DFT results

Q: What does rev-vdW-DF2 give for ThIBr (space group P63/mmc)?
A: The density is 7.39 g/cm³, the energy above competing phases is 21 meV/atom and the states at Fermi level is 0.37 per eV per atom.

Q: What does DFT-r2SCAN give for CaICl (space group P3m1)?
A: The net moment is 0.00 μB/atom.

Task: estimate the DFT-r2SCAN result for ScPtSn (space group F-43m).
Answer: density 9.18 g/cm³, energy above competing phases -125 meV/atom, cohesive energy 5.43 eV/atom and states at Fermi level 0.87 per eV per atom

Task: estimate the DFT-r2SCAN result for LiPtSb (space group Pnma).
Answer: net moment 0.00 μB/atom

Q: What does r²SCAN+rVV10 give for ordered Hg0.5Zn0.5S (space group I-42d)?
A: The density is 6.18 g/cm³, the energy above competing phases is 25 meV/atom and the cohesive energy is 2.73 eV/atom.

Q: What does r²SCAN+U give for CsFeP2O7 (space group P21/c)?
A: The volume is 14.3 Å³/atom.
Experiment gives it a volume of 14.09 Å³/atom (293 K, diffraction).

Q: What does the Bethe-Salpeter equation (on r²SCAN's bands) give for BaNiO2 (space group Cmcm)?
A: The binding energy of the lowest singlet exciton by the Bethe-Salpeter equation is 0.723 eV, the height of the first bright exciton above the lowest singlet is 651 meV, the total oscillator strength of the first bright exciton is 0.64 per nm³ and the height of the lowest singlet exciton above the lowest triplet is 635.2 meV.

Task: estimate the r²SCAN, from the optical spectrum result for CsZn4SnAs2 (space group P4/mmm) (wavelength: 633, thickness: 10).
Answer: plasma energy of the free electrons 3.28 eV

Q: What does DFT-r2SCAN give for CaYAgS3 (space group R3m)?
A: The net moment is 0.00 μB/atom.

Task: estimate the DFT-r2SCAN result for NaNbMoO6 (space group Cm).
Answer: electronic permittivity 3.80, lowest optical vibration 84 cm⁻¹, highest vibration at Γ, with the longitudinal shift 985 cm⁻¹, total width of the hyperbolic ranges 640 cm⁻¹ and lowest polar vibration 84 cm⁻¹

Q: What does DFT-r2SCAN give for SrMg4 (space group I4/mmm)?
A: The share of sunlight that a flat surface absorbs is 23 %, the plasmonic quality −ε1/ε2 at 350 nm is 1.88, the reflectance at 350 nm is 72 %, the transmittance of daylight through a film 10 nm thick is 31 % and the contrast of the reflectance between polarisations at 350 nm is 1 points.

Task: estimate the DFT-PBEsol result for HfZr6Sn3B8 (space group P-6m2).
Answer: theoretical band gap 0.00 eV

Task: estimate the DFT-r2SCAN result for Zr3AlC2 MAX phase (space group P63/mmc).
Answer: volume 16.0 Å³/atom

Q: What does r²SCAN, for the best-conducting or the mean polarisation give for RhTe2 (space group Pnnm)?
A: The energy of the lowest plasmon for the best-conducting or the mean polarisation is 18.57 eV.

Task: estimate the DFT-HSE06 result for CaCl2 (space group Fm-3m).
Answer: theoretical band gap 6.27 eV
In experiments on CaCl2 (Pnnm), the band gap is 10.5 eV (single crystal, XPS and quantum yield).

Task: estimate the DFT-HSE06 result for Cs2WO4 (space group Pnma).
Answer: theoretical band gap 6.56 eV

Task: estimate the r²SCAN+rVV10 result for SbB3O6 (space group C2).
Answer: highest vibration at Γ, without the longitudinal shift 1478 cm⁻¹, scattering efficiency of the strongest Raman line between 120 and 400 cm⁻¹ 46.3 10⁻⁹ per cm and steradian, scattering efficiency of all the Raman lines between 120 and 400 cm⁻¹, longitudinal ones aside 191.2 10⁻⁹ per cm and steradian and share of the strongest Raman line between 120 and 400 cm⁻¹ in the spectrum's area 12 %

Q: What does r²SCAN+rVV10 give for Li2CaTeI2 (space group R3m)?
A: The theoretical Kane energy of the transition across the least direct gap is 2.80 eV.

Task: estimate the DFT-HSE06 result for CuGa2Si2As5 (space group C2).
Answer: theoretical band gap 1.36 eV

Task: estimate the DFT-r2SCAN result for SrNb2O6 (space group P-3).
Answer: net moment 0.00 μB/atom

Q: What does DFT-r2SCAN give for Th4AlSn (space group I422)?
A: The net moment is 0.00 μB/atom.

Task: estimate the DFT-r2SCAN result for LaYO2Te (space group Cmcm).
Answer: energy of formation -3.27 eV/atom

Q: What does r²SCAN+rVV10 give for chalcopyrite ZnGeAs2?
A: The energy of formation is -0.21 eV/atom.
In experiments on it, the formation enthalpy is -73.2 kJ/mol.

Task: estimate the the Bethe-Salpeter equation (on r²SCAN's bands) result for KNa(BH4)2 (space group P-4m2).
Answer: binding energy of the lowest singlet exciton by the Bethe-Salpeter equation 1.624 eV, height of the first bright exciton above the lowest singlet 0.000 meV, total oscillator strength of the first bright exciton 9.34 per nm³ and best-polarised oscillator strength of the first bright exciton 14.0 per nm³

Task: estimate the DFT-PBEsol result for NaBiTi2O6 (space group Pm).
Answer: density 6.10 g/cm³
Experimentally, Na0.5Bi0.5TiO3 (alloy, rhombohedral perovskite, R3c) has a density of 6.01 g/cm³ (ceramic, X-ray density, powder XRD Rietveld).

Q: What does DFT-r2SCAN give for Ni2CdIn8 (space group Cmmm)?
A: The density is 6.94 g/cm³, the cohesive energy is 2.76 eV/atom and the states at Fermi level is 0.19 per eV per atom.

Q: What does r²SCAN+rVV10 give for klockmannite CuSe (space group P63/mmc)?
A: The density is 6.04 g/cm³, the cohesive energy is 3.58 eV/atom and the states at Fermi level is 0.28 per eV per atom.
Experimentally, it has a density of 6 g/cm³ and a cohesive energy of 603 kJ/mol (heats of formation).

Task: estimate the r²SCAN+rVV10 result for TaS3 (space group P21/m).
Answer: highest plasma frequency 8.15 eV and ratio of the highest to the middle plasma frequency 2.4

Task: estimate the DFT-r2SCAN result for Hg2SO4 (space group P2/c) (remark: with a line 83% as strong at 182 cm⁻¹).
Answer: strongest Raman line between 120 and 400 cm⁻¹ 138 cm⁻¹

Q: What does DFT-r2SCAN give for antiperovskite La3AlN (space group Pm-3m)?
A: The density is 5.73 g/cm³, the energy above competing phases is -80 meV/atom, the cohesive energy is 4.92 eV/atom and the states at Fermi level is 0.46 per eV per atom.

Q: What does HSE06 with spin-orbit coupling give for Sr5Pb3TeBr14 (space group Imm2)?
A: The band gap with spin-orbit coupling in HSE06 is 2.13 eV, the spin splitting at the valence edge in HSE06 is 248 meV, the Rashba coefficient of the valence edge in HSE06 is 1.45 eV Å, the share of the valence edge's spins on one axis in HSE06 is 100 %, the overall share of the valence edge's spins on one axis in HSE06 is 100 % and the spin splitting at the conduction edge in HSE06 is 64 meV.

Task: estimate the DFT-r2SCAN result for BaZnAsH (space group P4/nmm).
Answer: net moment 0.00 μB/atom